r2SCAN+D3(BJ) gives S in P3_221 (pressure: 1 GPa) an average volume per atom of 22.3 Å3/atom. As measured, S (Fddd) at ambient pressure has a volume of 26.15 Å³/atom (293 K, diffraction). PET-OMat-S (machine-learned potential) predicts that PbZn4Se5 in I4/mmm has an average volume per atom of 22.0 Å3/atom. DFT-PBEsol gives SrMgZnSi2 in I-4 an average volume per atom of 20.2 Å3/atom. DFT-PBEsol gives Sr2SnTiO6 in P4/mmm an average volume per atom of 12.6 Å3/atom. DFT (r2SCAN) predicts that face-centered cubic Mo has an average volume per atom of 15.9 Å3/atom. In experiments on Mo (Im-3m), the volume is 15.58 Å³/atom (diffraction). DFT-PBEsol predicts that Zr5Cu3 in P4/mmm (+1% equibiaxial strain in (001)) has an average volume per atom of 18.3 Å3/atom. hybrid DFT (HSE06) gives half-Heusler TiNiPb in F-43m an average volume per atom of 17.7 Å3/atom. SevenNet-0+D3(BJ) (machine-learned potential) predicts that NOF in P2_12_12_1 (remark: doubtful: it relaxed to a cell whose proportions differ from the given one's by over 8%) has an average volume per atom of 16.3 Å3/atom. PET-OMat-S (machine-learned potential) predicts that Hf2PtNi in P2_1/m has an average volume per atom of 17.6 Å3/atom. DFT-PBEsol gives WRu2Ni3Al4 in P4mm (+3% uniaxial strain along [110]) an average volume per atom of 12.8 Å3/atom. DFT-PBEsol predicts that ordered Hg0.25Cd0.75S0.75Te0.25 in P3m1 has an average volume per atom of 27.2 Å3/atom. OFR2 gives SiTe2 in Pa-3 ([111] axis strained uniaxially by +1.6%) an average volume per atom of 25.7 Å3/atom. DFT (r2SCAN) predicts that Hg2Zn4S2Te3Se in Cm has an average volume per atom of 26.6 Å3/atom. DFT (r2SCAN) predicts that NiSi2P3 in Imm2 ([001] axis strained uniaxially by -3%) has an average volume per atom of 16.9 Å3/atom. OFR2 gives Zr4BN3 in Pm-3m (pressure: 2 GPa) an average volume per atom of 12.4 Å3/atom. DFT-PBEsol gives Pb3Cu2SSe4 in R3m an average volume per atom of 22.0 Å3/atom. PET-OMat-S (machine-learned potential) gives ordered La4AsTe2Se0.5S0.5 in C2/m an average volume per atom of 31.1 Å3/atom. PET-OMat-S (machine-learned potential) gives TaW2Cu in Fm-3m an average volume per atom of 15.8 Å3/atom. DFT-PBEsol predicts that Ti5SnSi2 in I4/mcm has an average volume per atom of 16.2 Å3/atom. DFT-PBEsol predicts that TiCo8 in I4/mmm has an average volume per atom of 10.7 Å3/atom. DFT-PBEsol predicts that BaSrMgGa2P4 in Cm has an average volume per atom of 22.2 Å3/atom. PET-MAD-S 1.6+D3(BJ) (machine-learned potential) gives C36H30N4 in P-1 (pressure: 2 GPa) an average volume per atom of 8.5 Å3/atom. Measurements on C36H30N4 (P-1) at ambient pressure find a volume of 10.29 Å³/atom (296 K, diffraction). hybrid DFT (HSE06) predicts that Ba2NiAl in R3m has an average volume per atom of 37.5 Å3/atom. vdW-DF2 gives AgRu in R-3m an average volume per atom of 17.1 Å3/atom. DFT-PBEsol gives CdZn4Se4Te in R3m an average volume per atom of 24.5 Å3/atom. DFT (r2SCAN) predicts that ZrMoW in Imma has an average volume per atom of 18.4 Å3/atom. optB88-vdW predicts that La2CoAuC in P4/mmm has an average volume per atom of 21.0 Å3/atom. MACE-MPA-0 (machine-learned potential) gives Rh6PtCu in C2/m an average volume per atom of 14.1 Å3/atom. SevenNet-l3i5 (machine-learned potential) gives Co3Cu7 in Cm an average volume per atom of 11.5 Å3/atom. DFT (LDA) predicts that TcF6 in R-3 has an average volume per atom of 11.8 Å3/atom. DFT-PBEsol gives B2 RuAl an average volume per atom of 13.2 Å3/atom. When it is measured, the volume is 13.39 Å³/atom (diffraction). LDA+U predicts that Cs3CrO8 in I-42m has an average volume per atom of 16.5 Å3/atom.